DFT results

When rock-salt ZrAs is calculated with r2SCAN, the E<sub>form</sub> is -1.27 eV per atom.
We ran r2SCAN on Ge1 Mg2 N4 Sn1 (Pc) and found that its E<sub>form</sub> is -0.61 eV per atom.
When Ta8CN7 (Fm-3m) is calculated with r2SCAN, the E<sub>form</sub> is -0.95 eV per atom.
We ran r2SCAN on chalcopyrite AgInTe<sub>2</sub> and found that its E<sub>form</sub> is -0.38 eV per atom. As measured, it has a formation enthalpy of -115.1 kJ/mol (powder, 298 K, solid-state EMF at 420-489 K).
When SmYS2 (R-3m) is calculated with r2SCAN, the E<sub>form</sub> is -2.29 eV per atom.
When Hg1 P1 (R-3m) is calculated with r2SCAN, the E<sub>form</sub> is 0.02 eV per atom.
We ran r2SCAN on w-BN (P63mc) and found that its E<sub>form</sub> is -1.30 eV per atom. In experiments on it, the formation enthalpy is -262 kJ/mol (w-BN (wurtzitic), 298 K, derived from measured w-BN to h-BN transformation enthalpy, differential scanning calorimetry).
When Ca2Ta5O9 (P4/mmm) is calculated with r2SCAN, the E<sub>form</sub> is -2.74 eV per atom.
We ran r2SCAN on Ni4 O8 Y1 (R-3m) and found that its E<sub>form</sub> is -1.53 eV per atom.
When Co1 Cu2 O2 S2 Sr2 (I4/mmm) is calculated with HSEsol, the E<sub>form</sub> is -1.65 eV per atom.
When Ca2 Cs2 O6 Te1 (C2/m) is calculated with r2SCAN, the E<sub>form</sub> is -2.15 eV per atom.
When K2 P2 Si1 (Ibam) is calculated with LAK, the E<sub>form</sub> is -0.63 eV per atom.
When kesterite-type Cu<sub>2</sub>ZnSnS<sub>4</sub> is calculated with HSE06+D3, the E<sub>form</sub> is -0.58 eV per atom. In experiments on it, the formation enthalpy is -468 kJ/mol (at 298 K, by reaction calorimetry from simple sulphides).
When Si1 Zr2 (I4/mcm) is calculated with r2SCAN, the E<sub>form</sub> is -0.83 eV per atom. Experiment gives it a formation enthalpy of -210 kJ/mol (298 K).
When C2 In2 Ta1 Ti3 (P3m1) is calculated with r2SCAN, the E<sub>form</sub> is -0.73 eV per atom.
We ran r2SCAN on Ca1 O7 W2 (Cmc2<sub>1</sub>) and found that its E<sub>form</sub> is -2.59 eV per atom.